compound; space group; system; functional; remark; calculated smallest direct gap [eV]; experiment
Ba2SnTiO6; P4/mmm, no. 123; space group Pmm2 prior to optimization; r2SCAN; -; 3.248; -
MgZn3S4; P3m1; +1.5% biaxial strain in the (0001) plane; HSE06; -; 3.501; Zn0.75Mg0.25S (alloy, P63mc): band gap 3.95 eV (film, 300 K, optical transmission)
GaY2N3; P3m1, no. 156; -; GW (G₀W₀@PBE); -; 2.068; -
TaSbV2O10; P4; -; PBE; -; 2.271; -
Sc2TaNbO8; P2, no. 3; shear strain of +6.75% between the [010] and [100] directions; HSE06; -; 5.340; -
ordered SnS1.5Se0.5; Imm2, no. 44; biaxially strained by +1.5% in the (001) plane; r2SCAN; -; 1.085; -
ordered Hf0.5Zr0.5S2; P2/m, no. 10; shear strain of +6.75% between the [010] and [100] directions; HSE06@PBE; -; 1.820; -
Hf3SSe5; P3m1, no. 156; at 4 GPa; PBE0; doubtful: the step to a band edge, which was taken from another method's bands, may not hold here; 2.401; -